Calculated properties

1. AgSbO₃ [C2/m]: HISS+SOC calculated lowest direct bandgap 2.866 eV [measured: AgSbO3 (Fd-3m): band gap 2.3 eV (powder, spectroscopic ellipsometry)]
2. Sc₂RhPd [P4/mmm]: r²SCAN formation energy from the elements -1.01 eV per atom
3. In2AgZn [P4mm]: PET-MAD-S 1.6 (machine-learned potential) (remark: doubtful: the cell is unstable against strain in DFT) elastic tensor component C11 59.68 GPa, elastic tensor component C12 51.74 GPa, elastic tensor component C13 42.02 GPa, elastic tensor component C33 67.48 GPa, elastic tensor component C44 -16.96 GPa
4. AuP₂ [P2₁/c]: TASK calculated band gap E_g 0.27 eV